r2SCAN run on LaSn2 (space group Cmmm) finished: volume = 30 Å³ per atom
r2SCAN run on antiperovskite Tb3AlC finished: volume = 24 Å³ per atom
r²SCAN+rVV10 run on Cs4InBr7 (space group C2) finished: volume = 42 Å³ per atom
r2SCAN run on Li4Dy3BiS8 (space group R-3m) finished: volume = 21 Å³ per atom
r2SCAN run on Zr4Ru (space group I4/m) finished: volume = 21 Å³ per atom
r2SCAN run on YCuGa2 (space group Cmcm) finished: volume = 18 Å³ per atom
r2SCAN run on La2Ni4InSi3 (space group P-4m2) finished: volume = 17 Å³ per atom
r2SCAN run on PdAu (space group C2/m) finished: volume = 16 Å³ per atom
r²SCAN+U run on CuSO4·3H2O (space group Cc) finished: volume = 9 Å³ per atom; vs measured: volume = 8.83 Å³/atom (100 K, diffraction)
r²SCAN+rVV10 run on BaPbSn2Se4 (space group P2/m) finished: volume = 30 Å³ per atom
r2SCAN run on Ni20Ga3B6 (space group Fm-3m) finished: volume = 10 Å³ per atom
r2SCAN run on CaBi2Al2O7 (space group R32) finished: volume = 16 Å³ per atom